First-principles data

At the PET-MAD-S 1.6 (machine-learned potential) level, rhombohedral zinc oxide (ZnO) (R3m) shows a volume of 11.8 Å³ per atom. Measurements on ZnO (P63mc) find a volume of 11.90 Å³/atom (293 K, diffraction). According to hybrid DFT (HSE06), cubic ZrFe$_2$Zn$_{20}$ (Fd$\bar{3}$m) has a volume of 14.5 Å³ per atom. According to EAM (force field), orthorhombic Zr$_5$Al$_3$ (Fmmm) (remark: doubtful: it relaxed to a cell whose proportions differ from the given one's by over 8%) has a volume of 21.7 Å³ per atom. At the DFT-PBEsol level, monoclinic Zr$_2$WCrMo$_2$ (C2/m) shows a volume of 17.1 Å³ per atom. At the DFT (r2SCAN) level, orthorhombic strontium pyrotantalate (Sr$_2$Ta$_2$O$_7$) (Cmcm) shows a volume of 14.1 Å³ per atom. In experiments on Sr2Ta2O7 (Cmc21), the volume is 13.84 Å³/atom (diffraction). According to PET-MAD-S 1.6 (machine-learned potential), orthorhombic NbW$_4$Mo (Amm2) has a volume of 16.2 Å³ per atom. At the hybrid DFT (HSE06) level, orthorhombic TaVGe (Imma) shows a volume of 14.9 Å³ per atom. According to MACE-MPA-0 (machine-learned potential), tetragonal Ca$_4$In$_2$Ga$_2$PN$_3$ (I4mm) has a volume of 19.3 Å³ per atom. According to DFT-PBEsol, monoclinic Cu$_2$HfS$_3$ (P2$_1$/m) has a volume of 18.4 Å³ per atom. At the MACE-MPA-0 (machine-learned potential) level, tetragonal MoIr$_2$ (I4$_1$/amd) shows a volume of 14.8 Å³ per atom. According to DFT-PBEsol, Pb5SSe3Te (Cm) has a volume of 28.8 Å³ per atom. According to r2SCAN+rVV10, trigonal CdGeTeO$_6$ (P312) has a volume of 11.8 Å³ per atom.